[MACE-MPA-0 (machine-learned potential)] hafnium tantalum niobium carbide HfTaNbC3 (space group I4mm, #107): enthalpy of formation = -0.77 eV per atom
[LAK] gallium scandium indium nitride Ga2Sc3InN6 (space group Cm, #8) (remark: doubtful: it includes the strain energy of another functional's geometry): enthalpy of formation = -1.02 eV per atom
[DFT-PBEsol] Hf2Zr2S4TeSe3, sheet (remark: doubtful: it includes the strain energy of another functional's geometry): enthalpy of formation = -1.37 eV per atom
[RPBE+D3] BiTeCl (space group P63mc, #186) (remark: doubtful: it includes the strain energy of another functional's geometry): enthalpy of formation = -0.64 eV per atom; vs experiment: formation enthalpy -165.2 kJ/mol (298 K, from decomposition vapour pressure data)
[DFT-PBEsol] strontium tin phosphide SrSnP (space group P4/nmm, #129): enthalpy of formation = -0.78 eV per atom
[PET-OMat-S (machine-learned potential)] zinc-blende GaN: enthalpy of formation = -0.52 eV per atom; vs experiment: GaN (P63mc): formation enthalpy -37.7 kcal/mol, or -0.817 eV/atom (standard heat of formation extracted from N2 equilibrium pressure curve, equilibrium N2 pressure)
[DFT-PBE] Cs2Cd2Cl3Br3 (space group P-6m2, #187): enthalpy of formation = -1.45 eV per atom
[MACE-MPA-0 (machine-learned potential)] hafnium scandium iron antimonide Hf5ScFeSb2 (space group Amm2, #38): enthalpy of formation = -0.42 eV per atom
[RPBE] platinum nickel silicide PtNiSi2 (space group Pmn21, #31) (remark: doubtful: it includes the strain energy of another functional's geometry): enthalpy of formation = -0.55 eV per atom
[SevenNet-0 (machine-learned potential)] Si6Ge2CSn3 (space group Cm, #8) (remark: doubtful: it relaxed to a cell whose proportions differ from the given one's by over 8%): enthalpy of formation = 0.27 eV per atom
[PET-OMat-S (machine-learned potential)] hexagonal VSi2: enthalpy of formation = -0.48 eV per atom; vs experiment: formation enthalpy -125.52 kJ/mol, or -0.43364 eV/atom (298 K)
[rSCAN] Si4Ge3C (space group P-43m): enthalpy of formation = 0.22 eV per atom
[DFT-r2SCAN] L12 Ag3Au (space group Pm-3m, #221) (remark: doubtful: it includes the strain energy of another functional's geometry): enthalpy of formation = -0.06 eV per atom
[PBE+D3(BJ)] Sb4S3Se3 (space group P21/m): enthalpy of formation = -0.32 eV per atom
[optB88-vdW] Ni2Cu3 (space group Immm) (remark: doubtful: it includes the strain energy of another functional's geometry): enthalpy of formation = 0.03 eV per atom
[PET-MAD-S 1.6 (machine-learned potential)] IrPtSi2 (space group Pmn21): enthalpy of formation = -0.76 eV per atom
[LDA+SOC] ordered AlTe0.5Se0.5 (space group P-6m2, #187): enthalpy of formation = -0.47 eV per atom
[DFT-PBE] stishovite (SiO2) (space group P42/mnm, #136) (remark: doubtful: it includes the strain energy of another functional's geometry): enthalpy of formation = -2.57 eV per atom; vs experiment: formation enthalpy -874.4 kJ/mol (stishovite, 298 K)
[DFT-PBE] Cs3RbIrCuC4 (space group P3m1, #156) (remark: doubtful: it includes the strain energy of another functional's geometry): enthalpy of formation = 0.14 eV per atom
[DFT-PBEsol] Hf3As2S3 (space group P-62m): enthalpy of formation = -1.15 eV per atom
[PBE+D3] indium gallium phosphide In5GaP6 (space group P31m, #157) (remark: doubtful: it includes the strain energy of another functional's geometry): enthalpy of formation = -0.31 eV per atom
[revTPSS] H4MnO2BrCl (space group Cm) (remark: not the ground state; doubtful: it includes the strain energy of another functional's geometry): enthalpy of formation = -0.91 eV per atom
[revPBE] WC-type WN (remark: doubtful: it includes the strain energy of another functional's geometry): enthalpy of formation = -0.11 eV per atom; vs experiment: formation enthalpy -24.5 kJ/mol (δ, WC-type, 298 K)
[DFT-PBE] Ge2SiC (space group P3m1, #156) (remark: doubtful: it includes the strain energy of another functional's geometry): enthalpy of formation = 0.48 eV per atom